Computed values

1. In₂GaP₃ (space group I4̄m2), (100) surface plane, 8.1 Å thick layer: DFT-PBEsol mean nearest-neighbour distance 2.436 angstrom, z_max − z_min of the slab's atomic positions 6.630 angstrom, shortest interatomic distance 2.331 angstrom
2. θ-TaN, (112̄0) surface plane, 7.4 Å thick layer: DFT-PBE workfunction 4.42 eV; vs experiment: TaN (phase not stated): work function = 4.3 eV (film, approximate, gate metal)
3. alpha-SnO, free-standing 2D crystal, 5-layer stack: DFT (LDA) average DOS within approximately ±0.2 eV of the Fermi level 0.035 states/eV per atom
4. Li₂TaNbO₆ (space group R3), Nb_Li⁰ center (site 1 of 2), periodic cell with 40 atoms: DFT-PBE average outward breathing displacement of the defect's nearest neighbours -0.070 angstrom, maximum displacement of a host atom from its unrelaxed position 0.278 angstrom
5. Sc2TiSiO7 (space group Cm), (010) surface, 4.4 Å film: DFT-PBEsol VBM depth below vacuum 5.14 eV
6. InGaTe₅ (space group I4̄), (100) surface plane, 15.9 Å thick layer: DFT-PBEsol electron affinity (EA) 4.48 eV
7. Cs₃RbBr₂I₂ (space group R3̄m), v_I⁰ center, periodic cell with 32 atoms: PBE0 computed largest energy gap near the Fermi level 4.032 eV, computed gap between the highest occupied and lowest unoccupied levels 0.994 eV, total spin magnetic moment of the cell 1 μ_B, maximum site-projected spin moment 0.018 μ_B
8. ordered Ge₀.₈Si₀.₂ (space group C2/m): DFT (LDA) computed largest energy gap near the Fermi level 0.496 eV, computed gap between the highest occupied and lowest unoccupied levels 0.496 eV; vs experiment: Ge0.8Si0.2 (diamond, random alloy, Fd-3m): band gap = 0.85 eV (300 K)
9. RhNiAs (space group P4/nmm), (100) surface, 8.9 Å film: DFT-PBEsol average DOS within approximately ±0.2 eV of the Fermi level 0.542 states/eV per atom
10. Ni₃Sn₂Sb₂ (space group C2/m): DFT-PBEsol average DOS within approximately ±0.2 eV of the Fermi level 0.430 states/eV per atom
11. hexagonal FeGe (space group P6/mmm): SevenNet-0 (machine-learned potential) average volume per atom 14.4 Å3/atom; vs experiment: FeGe (P213): volume = 12.89 Å³/atom (diffraction)
12. W₂C (space group Pbcn): DFT-r2SCAN average DOS within approximately ±0.4 eV of the Fermi level 0.449 states/eV per atom